First-principles data

Task: estimate the PET-OMat-S (machine-learned potential) result for intermetallic Al2Cu (space group P4/mmm).
Answer: elastic constant C44 47.40 GPa

Q: What does PET-OMat-S (machine-learned potential) give for intermetallic CoCuSnBi (space group P3m1)?
A: The elastic constant C44 is 45.20 GPa, the Poisson's ratio (Hill average) is 0.310, the longitudinal speed of sound in a polycrystal is 3.613 km/s, the transverse speed of sound in a polycrystal is 1.896 km/s and the elastic Debye temperature is 235.8 K.

Q: What does MACE-MPA-0 (machine-learned potential) give for Na2TaNbO6 (space group R3)?
A: The elastic constant C44 is 47.30 GPa.

Task: estimate the PET-OMat-S+D3(BJ) (machine-learned potential) result for Na2SbNO6 (space group R32).
Answer: elastic constant C44 7.63 GPa

Task: estimate the PET-OMat-S (machine-learned potential) result for indium gallium arsenide (In2GaAs3) (space group P3m1) (in the unit cell of In2GaP3).
Answer: elastic constant C44 22.24 GPa

Task: estimate the MACE-MPA-0 (machine-learned potential) result for intermetallic CdBe4Au3 (space group R3).
Answer: elastic constant C44 50.66 GPa, Poisson's ratio (Hill average) 0.369, longitudinal speed of sound in a polycrystal 4.190 km/s, transverse speed of sound in a polycrystal 1.908 km/s and elastic Debye temperature 270.3 K

Q: What does PET-OMat-S (machine-learned potential) give for intermetallic InAl2Bi3 (space group P3m1) (in the unit cell of InAl2Sb3)?
A: The elastic constant C44 is 14.73 GPa and the Poisson's ratio (Hill average) is 0.369.

Task: estimate the MACE-MPA-0 (machine-learned potential) result for intermetallic TaWRu3Co3 (space group P4mm).
Answer: elastic constant C44 163.2 GPa, Poisson's ratio (Hill average) 0.296, longitudinal speed of sound in a polycrystal 5.838 km/s, transverse speed of sound in a polycrystal 3.141 km/s and elastic Debye temperature 439.1 K

Q: What does PET-OMat-S (machine-learned potential) give for hafnium zirconium tantalum nitride (HfZrTaN3) (space group P-3m1)?
A: The elastic constant C44 is 169.2 GPa, the Poisson's ratio (Hill average) is 0.313, the longitudinal speed of sound in a polycrystal is 5.960 km/s, the transverse speed of sound in a polycrystal is 3.111 km/s and the elastic Debye temperature is 459.1 K.

Task: estimate the PET-MAD-S 1.6 (machine-learned potential) result for Sn3PtS8 (space group R-3m).
Answer: elastic constant C44 27.59 GPa, Poisson's ratio (Hill average) 0.243, longitudinal speed of sound in a polycrystal 4.207 km/s, transverse speed of sound in a polycrystal 2.452 km/s and elastic Debye temperature 284.8 K

Task: estimate the AM05 result for Au (space group Fm-3m).
Answer: elastic constant C44 36.97 GPa
Experiment gives Au (Fm-3m) a C44 of 42.6 GPa (single crystal, 300 K).

Task: estimate the PET-MAD-S 1.6 (machine-learned potential) result for GaAlSb2 (space group R3m).
Answer: elastic constant C44 23.97 GPa

Task: estimate the PET-OMAD-S (machine-learned potential) result for InGaSb2 (space group R-3m).
Answer: elastic constant C44 32.75 GPa, Poisson's ratio (Hill average) 0.364, longitudinal speed of sound in a polycrystal 3.294 km/s, transverse speed of sound in a polycrystal 1.523 km/s and elastic Debye temperature 174.2 K

Q: What does PET-MAD-S 1.6 (machine-learned potential) give for AlB4P5 (space group R3m)?
A: The elastic constant C44 is 91.89 GPa.

Task: estimate the DFT (PBEsol) result for Al (space group Fm-3m).
Answer: elastic constant C44 39.72 GPa
In experiments on Al (Fm-3m), the C44 is 28.2 GPa (fcc, 298 K).

Q: What does PET-MAD-S 1.6 (machine-learned potential) give for As3 P1 Zn6 (space group R-3m)?
A: The elastic constant C44 is 28.93 GPa.

Q: What does MACE-MPA-0 (machine-learned potential) give for gadolinium ytterbium aluminum oxide (GdYbAl2O6) (space group P-3m1)?
A: The elastic constant C44 is 74.06 GPa.

Task: estimate the PET-OMAD-S (machine-learned potential) result for Ga2 In1 P2 Sb1 (space group P3m1).
Answer: elastic constant C44 26.28 GPa, Poisson's ratio (Hill average) 0.310, Vickers hardness (empirical estimate) 3.984 GPa, longitudinal speed of sound in a polycrystal 4.383 km/s, transverse speed of sound in a polycrystal 2.300 km/s and elastic Debye temperature 264.4 K

Q: What does MACE-MPA-0 (machine-learned potential) give for S1 Se4 Te1 Zn6 (space group P3m1)?
A: The elastic constant C44 is 20.17 GPa, the Poisson's ratio (Hill average) is 0.310, the longitudinal speed of sound in a polycrystal is 4.177 km/s, the transverse speed of sound in a polycrystal is 2.190 km/s and the elastic Debye temperature is 252.4 K.

Q: What does MACE-MPA-0 (machine-learned potential) give for Cs2AuAsI6 (space group P4/mmm)?
A: The elastic constant C44 is 5.04 GPa, the Poisson's ratio (Hill average) is 0.276, the longitudinal speed of sound in a polycrystal is 2.324 km/s, the transverse speed of sound in a polycrystal is 1.293 km/s and the elastic Debye temperature is 122.6 K.

Q: What does GFN1-xTB (tight binding) give for Al5 As2 P3 (space group R3m)?
A: The elastic constant C44 is 28.62 GPa, the Poisson's ratio (Hill average) is 0.289, the Vickers hardness (empirical estimate) is 5.073 GPa, the longitudinal speed of sound in a polycrystal is 6.232 km/s, the transverse speed of sound in a polycrystal is 3.393 km/s and the elastic Debye temperature is 405.3 K.

Q: What does PET-MAD-S 1.6 (machine-learned potential) give for tin zinc selenide (SnZnSe2) (space group R-3m)?
A: The elastic constant C44 is 25.35 GPa, the Poisson's ratio (Hill average) is 0.339, the longitudinal speed of sound in a polycrystal is 3.866 km/s, the transverse speed of sound in a polycrystal is 1.910 km/s and the elastic Debye temperature is 225.6 K.

Q: What does PET-OMat-S (machine-learned potential) give for scandium rhenium tin carbide (ScRe5Sn2C2) (space group I4/mmm)?
A: The elastic constant C44 is 37.60 GPa.

Q: What does vdW-DF-cx give for rock-salt ZrN (space group Fm-3m)?
A: The elastic constant C44 is 123.0 GPa, the Poisson's ratio (Hill average) is 0.253, the longitudinal speed of sound in a polycrystal is 8.179 km/s, the transverse speed of sound in a polycrystal is 4.703 km/s and the elastic Debye temperature is 679.9 K.
Experiment gives it a C44 of 138 GPa (295 K, neutron scattering), a Poisson's ratio of 0.26 and a Debye temperature of 515 K (calorimetric, heat capacity).